DFT results

GGA-PBEsol predicts that BaGaBO3Cl2 in P6_3/m has a density ρ of 4.266 g/cm^3, a ⟨dNN⟩ of 1.909 Å, an a-axis lattice constant of 5.189 Å, a lattice parameter c of 11.24 Å and an average distance from the Cl site to its first coordination shell of 2.398 Å.
GGA-PBE gives LaTiO3 in P3m1 a density ρ of 5.775 g/cm^3, a ⟨dNN⟩ of 2.170 Å, an a-axis lattice constant of 3.658 Å, a lattice parameter c of 5.825 Å and a mean distance between the titanium site and the 4 closest atoms of 2.079 Å.
GGA-PBE predicts that Ti2Sb in I4/mmm has a density ρ of 6.331 g/cm^3, a ⟨dNN⟩ of 2.786 Å, an a-axis lattice constant of 3.920 Å, a lattice parameter c of 14.85 Å and an average distance from the Ti site to its first coordination shell of 2.811 Å.
GGA-PBEsol gives CoS in P6_3/mmc a density ρ of 5.298 g/cm^3, a ⟨dNN⟩ of 2.098 Å, an a-axis lattice constant of 3.515 Å, a lattice parameter c of 15.99 Å and an average distance from the Co site to its first coordination shell of 2.114 Å. When CoS (phase not stated) is measured, the density is 5.45 g/cm³ (described as amorphous powder).
GGA-PBEsol gives ScAlN2 in C2/m a density ρ of 3.616 g/cm^3, a ⟨dNN⟩ of 1.973 Å, an a-axis lattice constant of 10.51 Å, a lattice constant b of 3.468 Å, a lattice parameter c of 6.173 Å and an angle β between the conventional lattice vectors a and c of 125.3 deg.
GGA-PBEsol gives Hg2STe in P3m1 a density ρ of 7.761 g/cm^3, a ⟨dNN⟩ of 2.616 Å, an a-axis lattice constant of 4.380 Å, a lattice parameter c of 7.223 Å and a mean distance between the mercury site and the 4 closest atoms of 2.697 Å.
GGA-PBE gives In4GaAs5 in R3m a density ρ of 5.276 g/cm^3, a ⟨dNN⟩ of 2.619 Å, an a-axis lattice constant of 4.316 Å, a lattice parameter c of 52.89 Å and a mean distance between the arsenic site and the 4 closest atoms of 2.644 Å.
GGA-PBEsol gives BaCuTeF in P4/nmm a density ρ of 6.546 g/cm^3, a ⟨dNN⟩ of 2.636 Å, an a-axis lattice constant of 4.362 Å, a lattice parameter c of 9.264 Å and a mean distance between the tellurium site and the 4 closest atoms of 2.644 Å. In the lab, it shows a = 4.43, c = 9.371 Å (cell quoted from ICSD entry 245624).
rev-vdW-DF2 gives SnCdO2 in Imma a density ρ of 6.286 g/cm^3, a ⟨dNN⟩ of 2.216 Å, an a-axis lattice constant of 5.555 Å, a lattice constant b of 5.843 Å, a lattice parameter c of 8.567 Å and a mean distance between the cadmium site and the 4 closest atoms of 2.259 Å.
GGA-PBEsol gives MnTe in Fm-3m (spins antiparallel between neighbouring (001) planes) a density ρ of 6.832 g/cm^3 and a ⟨dNN⟩ of 2.800 Å. When MnTe (hexagonal, P63/mmc) is measured, the density is 6 g/cm³ (298 K).
r²SCAN gives NbAg5Sn2 in Pmm2 a density ρ of 9.521 g/cm^3, a ⟨dNN⟩ of 2.869 Å, an a-axis lattice constant of 4.677 Å, a lattice constant b of 5.817 Å, a lattice parameter c of 5.574 Å and a mean distance between the niobium site and the 12 closest atoms of 3.007 Å.
GGA-PBE gives Mg4SSeTe2 in I4/mmm a density ρ of 4.148 g/cm^3, a ⟨dNN⟩ of 2.682 Å, an a-axis lattice constant of 5.699 Å and a lattice parameter c of 22.85 Å.
GGA-PBEsol gives CsSrFe4As4 in C2/m a density ρ of 6.367 g/cm^3, a ⟨dNN⟩ of 2.506 Å, a lattice constant b of 3.792 Å, a lattice parameter c of 7.577 Å, an angle β between the conventional lattice vectors a and c of 105.2 deg and a mean distance between the cesium site and the 20 closest atoms of 3.664 Å.
GGA-PBEsol predicts that Ga3InSb4 in P-43m has a density ρ of 5.598 g/cm^3, a ⟨dNN⟩ of 2.680 Å, an a-axis lattice constant of 6.219 Å and a mean distance between the antimony site and the 4 closest atoms of 2.694 Å.
GGA-PBEsol gives CaScFe4 in F-43m a density ρ of 5.995 g/cm^3, a ⟨dNN⟩ of 2.609 Å, an a-axis lattice constant of 6.991 Å and a mean distance between the scandium site and the 16 closest atoms of 2.930 Å.
GGA-PBEsol predicts that LiIn5Te8 in C2 has a density ρ of 5.575 g/cm^3, a ⟨dNN⟩ of 2.771 Å, an a-axis lattice constant of 8.766 Å, a lattice constant b of 12.38 Å, a lattice parameter c of 8.795 Å and an angle β between the conventional lattice vectors a and c of 90.31 deg.
GGA-PBEsol gives Fe2Co3Pd3 in P-4m2 a density ρ of 10.14 g/cm^3, a ⟨dNN⟩ of 2.553 Å, an a-axis lattice constant of 3.696 Å, a lattice parameter c of 7.287 Å and a mean distance between the palladium site and the 12 closest atoms of 2.614 Å.
GGA-PBEsol gives Ni4Zn3Si3 in Pm a density ρ of 6.817 g/cm^3, a ⟨dNN⟩ of 2.342 Å, an a-axis lattice constant of 4.915 Å, a lattice constant b of 3.828 Å, a lattice parameter c of 6.670 Å and an angle β between the conventional lattice vectors a and c of 90.06 deg.
r²SCAN predicts that Pb2ZnSeTe2 in I4mm has a density ρ of 7.591 g/cm^3, a ⟨dNN⟩ of 2.821 Å, an a-axis lattice constant of 4.423 Å, a lattice parameter c of 18.20 Å and a mean distance between the zinc site and the 6 closest atoms of 2.973 Å.
GGA-PBE gives Mn6InSn in P-6m2 (remark: not the ground state) a density ρ of 8.357 g/cm^3, a ⟨dNN⟩ of 2.530 Å, an a-axis lattice constant of 5.480 Å, a lattice parameter c of 4.303 Å and a mean distance between the indium site and the 12 closest atoms of 2.757 Å.
GGA-PBEsol predicts that PdCu2 in P-3m1 has a density ρ of 10.27 g/cm^3, a ⟨dNN⟩ of 2.536 Å, an a-axis lattice constant of 2.643 Å, a lattice parameter c of 6.243 Å and a mean distance between the copper site and the 12 closest atoms of 2.601 Å.
GGA-PBE gives Sc2CN in P4/mmm a density ρ of 3.951 g/cm^3, a ⟨dNN⟩ of 2.298 Å, an a-axis lattice constant of 3.256 Å, a lattice parameter c of 4.597 Å and a mean distance between the scandium site and the 6 closest atoms of 2.301 Å.
GGA-PBEsol gives Ni4Al3Pt in Im-3m a density ρ of 8.793 g/cm^3, a ⟨dNN⟩ of 2.502 Å, an a-axis lattice constant of 5.778 Å and a mean distance between the platinum site and the 8 closest atoms of 2.502 Å.
GGA-PBE predicts that ZrHf3N4 in R-3m has a density ρ of 12.03 g/cm^3, a ⟨dNN⟩ of 2.261 Å, an a-axis lattice constant of 3.216 Å, a lattice parameter c of 31.57 Å and a mean distance between the hafnium site and the 6 closest atoms of 2.263 Å.